Computed values

CsErO12P4 (P21/c) / HSE06 (remark: 4f levels left out) / calculated band gap 7.7 eV
rhombohedral lanthanum orthoferrite / HSE06 / calculated band gap 3.7 eV
NiRh6Ir2 (P-1) / HSE06 / calculated band gap 0.0 eV
Zn2CrV3O8 (R-3) / HSE06 / calculated band gap 2.7 eV
alluaudite-type H2Mn3NaO12P3 / HSE06 / calculated band gap 4.9 eV
MgO4Sc2 (Fd-3m) / HSE06 / calculated band gap 5.7 eV
BiGaPt5 (P4/mmm) / HSE06 / calculated band gap 0.0 eV
Ca3In4Al2 (C2/m) / r²SCAN / calculated band gap 0.0 eV
Pt5Zn6 (Immm) / r²SCAN / calculated band gap 0.0 eV
KHgPS4 (P21/m) / HSE06 / calculated band gap 2.4 eV
Ce2Ni2Zn (Immm) / r²SCAN / calculated band gap 0.0 eV
Li2S4SrTi (I-42m) / HSE06 / calculated band gap 2.9 eV
H3LiS2 (C2/m) / HSE06 / calculated band gap 5.1 eV
IIn2MnO8 (Cmmm) / HSE06 / calculated band gap 2.5 eV
KSn (I41/acd) / HSE06 / calculated band gap 1.2 eV
CsPuSSe (R3m) / HSE06 / calculated band gap 1.7 eV
FeMg30O32Zn (P4/mmm) / r²SCAN+U / calculated band gap 3.4 eV
RbK2Gd(PO4)2 (P-3m1) / HSE06 / calculated band gap 6.6 eV
PtSn2Sr3 (Pnma) / r²SCAN / calculated band gap 0.0 eV
H5K3Pd (P4/mbm) / HSE06 / calculated band gap 4.1 eV
barium silicofluoride (Fm-3m) / HSE06 / calculated band gap 9.1 eV
BiCu2Rb4Sb (Amm2) / HSE06 / calculated band gap 1.4 eV
Na4Ce3PuS8 (R-3m) / r²SCAN / calculated band gap 0.3 eV
titanium sesquioxide (C2/m) / HSE06 / calculated band gap 1.9 eV; vs experiment: Ti2O3 (corundum, R-3c): band gap 0.1 eV (earlier experiment)
Mg6O8Ru (Fm-3m) / HSE06 / calculated band gap 2.0 eV
C16H14Cl2CuN4S2 (P21/c) / HSE06 / calculated band gap 3.0 eV
F6IrNaNi (P-31c) / HSE06 / calculated band gap 4.5 eV
C14H12CuN2O8S2 (P-1) / HSE06 / calculated band gap 3.8 eV
CoO9Sr3Ta2 (P-3m1) / r²SCAN+U / calculated band gap 2.6 eV
BiCuNiSe3 (P212121) / HSE06 / calculated band gap 1.1 eV
Np2O5S2Ti2 (I4/mmm) / HSE06 / calculated band gap 0.5 eV
Ba2O9V3 (P21) / HSE06 / calculated band gap 3.3 eV